1. ordered LaAl₀.₅In₀.₅Ge₀.₅Si₀.₅ (Imm2), uniaxial [100] strain of -1.5%: PET-OMat-S (machine-learned potential) cell volume per atom 24.6 Å³/atom
2. ZrTaSnS6 (P3m1), at 4 GPa: PBE+D3(BJ) cell volume per atom 19.2 Å³/atom
3. In2GaP3 (Cmc21): PET-OMat-S+D3(BJ) (machine-learned potential) bulk modulus 70 GPa
4. ordered AlP₀.₂₅As₀.₅Sb₀.₂₅ (Amm2): DFT (PBEsol) average electron effective mass 0.14 m_e
5. cristobalite-like BPO₄, (001) biaxial strain, ε = +0.75%: DFT (PBEsol) (remark: without LO-TO splitting) maximum zone-center phonon frequency (no LO-TO splitting) 1101 cm-1
6. Ga3Al3N5P (Cm): PET-OMAD-S (machine-learned potential) cell volume per atom 12.3 Å³/atom
7. ZrTaSiGe (Pmmm), at 8 GPa: DFT (PBE) mean density of states in a window of roughly ±0.2 eV centred on EF 0.450 states/eV per atom
8. ordered Sn₀.₅Si₀.₅O₂ (F-43m): DFT (PBE) isotropic shear modulus μ (Hill approximation) 22.23 GPa, Hill-averaged Young's modulus 62.27 GPa, elastic stiffness c11 118.8 GPa, elastic stiffness c12 96.69 GPa, elastic stiffness c44 35.39 GPa
9. w-BN (P63mc): DFT (PBEsol) volumetric mass density 3.501 g/cm3, ⟨dNN⟩ 1.560 Å, a 2.542 Å, lattice parameter c 4.205 Å, average B-site bond length (4 nearest neighbors) 1.564 Å; vs measured: density = 3.49 g/cm³ (wurtzite, 296 K), a = 2.54 Å (wurtzite, powder, X-ray diffraction)
10. Ba1 I1 P1 (Cc), (010) biaxial strain, ε = +2.4%: DFT (PBE) maximum first-shell bond length around iodine 2.635 Å, strain along the (010) plane normal -2.639 %
11. Al3 As3 Ga1 In2 P3 (Cm): SevenNet-l3i5 (machine-learned potential) enthalpy of formation -0.42 eV per atom
12. CsCl-type CoGa: WC mean density of states in a window of roughly ±0.2 eV centred on EF 0.707 states/eV per atom, mean Fermi velocity ⟨vF⟩ 2.475 10⁵ m/s
13. 1T-HfSe2 (P-3m1), -1% biaxial strain in the (0001) plane: DFT-LDA (remark: without LO-TO splitting) maximum zone-center phonon frequency (no LO-TO splitting) 225 cm-1
14. MnPSe3, sheet: DFT (PBEsol) (remark: not the ground state) a 6.227 Å, ⟨dNN⟩ 2.303 Å, out-of-plane distance between the outermost atoms 3.331 Å
15. Au1 Pt1 (P-6m2), uniaxially strained by +1% along [0001], zero transverse strain: MS2 calculated band gap 0.00 eV; vs measured: unstrained Au0.5Pt0.5 (alloy): band gap = 0 eV (metallic, no gap)
16. Ti2CN (R-3m): PET-OMAD-S (machine-learned potential) cell volume per atom 9.6 Å³/atom
17. InAlO3 (R3c): MACE-MPA-0 (machine-learned potential) isotropic shear modulus μ (Hill approximation) 91.25 GPa, Hill-averaged Young's modulus 231.6 GPa, elastic stiffness c11 344.3 GPa, elastic stiffness c12 148.2 GPa, elastic stiffness c13 84.70 GPa, elastic stiffness c33 231.4 GPa
18. Co2CrSi (Fm-3m): PET-OMat-S (machine-learned potential) enthalpy of formation -0.30 eV per atom
19. Pb2HfTiO6 (R3m): r2SCAN meta-GGA harmonic average of the effective mass of holes over crystal directions 0.635 m_e, total-energy difference E − E_Imm2 -0.26 meV per atom
20. Si4 Ta1 Ti2 V1 (Pmmm): DFT-LDA (remark: doubtful: it includes the strain energy of another functional's geometry) enthalpy of formation -0.46 eV per atom
21. Ag1 Co1 Cu1 Ge1 (F-43m), under 10 GPa pressure: DFT (PBE) (remark: doubtful) magnetic moment per atom 0.12 μ_B/atom
22. ordered GaP₀.₈As₀.₂ (I-4m2): PET-OMAD-S (machine-learned potential) isotropic shear modulus μ (Hill approximation) 43.60 GPa, Hill-averaged Young's modulus 109.6 GPa, elastic stiffness c11 141.6 GPa, elastic stiffness c12 28.16 GPa, elastic stiffness c13 55.44 GPa, elastic stiffness c33 114.4 GPa
23. Hf3CrN4 (C2/m): MACE-MPA-0 (machine-learned potential) isotropic shear modulus μ (Hill approximation) 97.87 GPa, Hill-averaged Young's modulus 255.0 GPa, Hill-averaged Poisson ratio 0.303, polycrystalline longitudinal sound velocity 5.343 km/s, polycrystalline shear wave velocity 2.841 km/s, elastic-constant Debye temperature TD 424.8 K
24. Se4 Sn1 W1 (P2/m), under 2 GPa pressure: rev-vdW-DF2 maximum first-shell bond length around tungsten 2.566 Å, relative volume change -4.678 %
25. As2 Pd2 Sr1 (I4/mmm), (001) biaxial strain, ε = +2%: r2SCAN meta-GGA energy difference ΔE with respect to the unstrained lattice 5.697 meV per atom, direction-averaged in-plane stress σip (positive for tension) 2.380 GPa
26. Mo5TiN6 (P-3m1): DFT-LDA mean density of states in a window of roughly ±0.4 eV centred on EF 0.643 states/eV per atom
27. zinc-blende Si₀.₅Ge₀.₅: HSE06@PBE calculated direct gap Eg,dir 2.770 eV
28. Ga1 Ge1 Mn1 (P4/nmm), (100) biaxial strain, ε = +0.5%: DFT (PBE) lattice parameter c 5.903 Å, volumetric mass density 7.135 g/cm3, ⟨dNN⟩ 2.534 Å, shortest center-to-vertex distance in the Ge coordination polyhedron 2.522 Å, maximum first-shell bond length around germanium 2.791 Å, strain along the (100) plane normal -0.428 %; vs measured: unstrained Ga1 Ge1 Mn1 (Cu2Sb type, P4/nmm): a = 3.963, c = 5.895 Å
29. C2 Si1 Zr1 (P3m1), P3m1-type order, 12% pairs of dissimilar atoms: DFT (PBE) cell volume per atom 13.4 Å³/atom
30. AgSbTe2 (P4/mmm): r2SCAN meta-GGA cell volume per atom 28.2 Å³/atom; vs measured: volume = 27.91 Å³/atom (293 K, diffraction)
31. O6 Si2 Ti1 (C2): DFT-LDA cell volume per atom 13.2 Å³/atom
32. ordered PdIrGe₀.₅Si₁.₅ (Pm): DFT (PBE) average Ir-site bond length (10 nearest neighbors) 2.655 Å